LDA predicts that 2H delafossite copper indium oxide has a cell parameter a of 3.277 Å, a cell parameter along the c axis of 11.43 Å, a density ρ of 6.574 g/cm3 and an average nearest-neighbor distance of 1.894 Å.
LAK gives hexagonal ordered Ta0.5Nb0.5C (space group P-6m2) a mean atomic volume of 12 Å³ per atom.
GLLB-SC predicts that trigonal ordered In0.5Al0.5Se0.5Te0.5 (space group P3m1) has a hole effective mass mh* harmonically averaged over directions of 0.359 mₑ.
PBE predicts that SnPbGeSi3N8 (space group Pm) (-1% biaxial strain in the (001) plane) has a cell parameter a of 7.905 Å, a lattice parameter b of 3.098 Å, a cell parameter along the c axis of 8.142 Å, a density ρ of 5.540 g/cm3, an average nearest-neighbor distance of 1.809 Å and a min. Pb–1NN distance of 2.078 Å.
LDA predicts that bct tin (space group I4/mmm) has a mean atomic volume of 26 Å³ per atom. In experiments on it, the volume is 29.51 Å³/atom (diffraction).
PBEsol gives orthorhombic CdSnHg2Se4 (space group Pmmm) a mean atomic volume of 23 Å³ per atom.
PET-OMat-S (machine-learned potential) gives orthorhombic WSi2O6 (space group C222) a mean atomic volume of 16 Å³ per atom.
r2SCAN predicts that monoclinic TiHf2NbO8 (space group P2) (ε_[010] = +0.75%, uniaxial) (remark: doubtful: the average over energy may be far from the value at the Fermi level itself, and can even change the other way) has a N(E) within ~0.4 eV of EF of 0.225 states/eV per atom and a spin polarization near the Fermi level of 81.44 %.
MACE-MPA-0 (machine-learned potential) gives cubic La2CuTiSe6 (space group Fm-3m) (remark: without LO-TO splitting) a highest-frequency Γ mode without LO–TO splitting of 252 cm-1.
PET-OMat-S (machine-learned potential) predicts that hexagonal NiPd (space group P-6m2) has a formation energy of 0.1 eV atom⁻¹.
MS2 gives PbCdS2 (space group Cm) (remark: doubtful: it includes the strain energy of another functional's geometry) a formation energy of -0.5 eV atom⁻¹.
EAM (force field) predicts that tetragonal Fe3Cu5 (space group P4mm) (remark: without LO-TO splitting) has a highest-frequency Γ mode without LO–TO splitting of 277 cm-1.